Calculated properties

Calculations on Cu2In2NiPdZr2 (No. 115) with PET-OMat-S (machine-learned potential) (remark: without LO-TO splitting) yield a maximum zone-center phonon frequency (no LO-TO splitting) of 205 cm^-1.
Calculations on In2SiO (I-42d) with hybrid DFT (HSE06) yield a theoretical energy band gap of 0.00 eV.
Calculations on C8H6F3NO (P-1) with DFT (LDA) yield a theoretical energy band gap of 3.46 eV.
With DFT (r2SCAN), we obtain for InIr7 (No. 225) a Voigt–Reuss–Hill shear modulus of 176.0 GPa, a Hill Young's modulus EH of 447.7 GPa, a C11 of 504.7 GPa, a C12 of 238.0 GPa, a C44 of 212.0 GPa and a polycrystalline Poisson's ratio ν (Hill average) of 0.272.
Calculations on Bi2Mn6Ni (No. 189) (-1% equibiaxial strain in (10-10)) with hybrid DFT (HSE06) yield a density of states within about 0.2 eV of the Fermi energy of 0.176 states/eV per atom, a highest spin magnetic moment among all atomic sites of 4.486 Bohr magnetons, an E_strain of 0.977 meV per atom and an average in-plane stress (tensile positive) of -0.751 GPa.
Calculations on CaSe4V2 (No. 62) with DFT (r2SCAN) (remark: doubtful: two programs disagree under PBEsol) yield a highest spin magnetic moment among all atomic sites of 2.046 Bohr magnetons.
Calculations on CrTa7 (No. 166) with SevenNet-l3i5 (machine-learned potential) yield an E_form of 0.06 eV atom⁻¹.
With MVS, we obtain for FeIr2Zn (No. 123) (+2% equibiaxial strain in (001)) a magnetization M of 0.03 Bohr magnetons per atom.
Calculations on AlGaS3 (No. 160) with N12 yield an average electronic part of the relative permittivity of 7.216 and a static refractive index n(0) averaged over directions of 2.686.
Calculations on PbPd3 (No. 221) with DFT (r2SCAN) yield an E_form of -0.32 eV atom⁻¹. Experimentally, it has a formation enthalpy of -118 kJ/mol (give or take 0.032, by direct synthesis calorimetry).
With HSE06+BSE, we obtain for Cl4Si (No. 217) (P = 1.5 GPa) a binding energy of the lowest Q = 0 exciton of 2.352 eV, a lowest bright exciton energy of 5.987 eV, an onset of the high-absorption region (α ≥ 10/μm) of 5.815 eV, a power reflection coefficient at 589 nm of 7.400 % and a 589 nm refractive index of 1.747.
Calculations on AlCdInS2Te2 (No. 5) with DFT-PBEsol yield a volume of 28.4 A^3/atom.
Calculations on Co5AgCu (I4mm) with DFT (r2SCAN) yield a magnetization M of 1.33 Bohr magnetons per atom.
Calculations on F3Lu (No. 221) (under uniaxial strain of +1.2% in the [001] direction) with WC yield a volume of 19.6 A^3/atom.
With DFT (r2SCAN), we obtain for CaCo2MgSi2 (No. 164) (P = 9 GPa) a ΔV/V of -8.210 %.
Calculations on SrLi2Ni (Cmcm) with PET-OMat-S (machine-learned potential) yield a volume of 22.2 A^3/atom.
With MACE-MPA-0 (machine-learned potential), we obtain for In2Zr2Se3S3 (Pm) (remark: without LO-TO splitting) a maximum zone-center phonon frequency (no LO-TO splitting) of 257 cm^-1.
With EAM (force field), we obtain for AgCu8 (P-31m) a volume of 12.6 A^3/atom.
With DFT (LDA), we obtain for ordered Zn0.5Hg0.5S (No. 11) a theoretical energy band gap of 0.59 eV.
Calculations on BCl5GeH3NSi (No. 11) with HSE06+D3 yield a shortest bond length from Si to its first coordination sphere of 1.716 Å and a longest Si–neighbour distance in the first coordination sphere of 1.716 Å.
With DFT-PBEsol, we obtain for Ru (No. 225) (-0.5% equibiaxial strain in (111)) a density of states within about 0.2 eV of the Fermi energy of 1.038 states/eV per atom, an average band velocity magnitude at EF of 6.985 10⁵ m/s, an E_strain of 1.768 meV per atom and an average in-plane stress (tensile positive) of -3.892 GPa.
Calculations on S6SnTaTi (No. 146) (+0.8% equibiaxial strain in (0001)) with r²SCAN+D3(BJ) yield a lattice parameter a of 6.239 Å, a unit-cell parameter c of 17.18 Å, a calculated density of 4.645 g cm⁻³, a mean nearest-neighbour (NN) spacing of 2.428 Å, a shortest bond length from S to its first coordination sphere of 2.406 Å and a longest S–neighbour distance in the first coordination sphere of 2.617 Å.
Calculations on InMg2O6Sb (No. 146) with PBEsol+D3(BJ) yield a theoretical direct band gap of 2.157 eV.
Calculations on β-Cr2N (under uniaxial strain of -2.4% in the [0001] direction) with rMS-RPBEl yield a volume of 9.5 A^3/atom. In experiments on unstrained Cr2N (P-31m), the volume is 9.97 Å³/atom (diffraction).
Calculations on FeMn3Pt4 (No. 10) (cell parameters taken from Mn3FeNi4) with PBEsol+DMFT yield a maximum long-time d-shell magnetic moment in the paramagnetic phase of 3.161 Bohr magnetons and a maximum short-time (τ = 0) d-shell moment of 3.397 Bohr magnetons.
Calculations on Ca2InPd2Sn3 (No. 8) with PET-OMat-S (machine-learned potential) yield an E_form of -0.67 eV atom⁻¹.
With OFR2, we obtain for Al2C2NZr5 (No. 166) (remark: doubtful: it includes the strain energy of another functional's geometry) an E_form of -1.02 eV atom⁻¹.
With hybrid DFT (HSE06), we obtain for Cu3NiPt4 (No. 123) a density of states within about 0.2 eV of the Fermi energy of 0.332 states/eV per atom, a spin polarization ratio near the Fermi energy of -6.36 % and a highest spin magnetic moment among all atomic sites of 1.326 Bohr magnetons.
With DFT (r2SCAN), we obtain for BaF4Mg (No. 63) a theoretical direct band gap of 8.186 eV. Measurements on BaF4Mg (Cmc21) find an optical gap of 9.5 eV (absorption onset from transmission and excitation spectra).
Calculations on BGe2Mn6 (No. 189) with DFT-PBEsol yield a density of states within about 0.2 eV of the Fermi energy of 0.732 states/eV per atom, a spin polarization ratio near the Fermi energy of 63.59 % and a highest spin magnetic moment among all atomic sites of 2.357 Bohr magnetons.
Calculations on Cu2HgS3SeSn (No. 8) with PET-OMAD-S (machine-learned potential) yield a bulk elastic modulus of 68 GPa.
With LAK, we obtain for Ga5IrNb (No. 123) a theoretical energy band gap of 0.00 eV.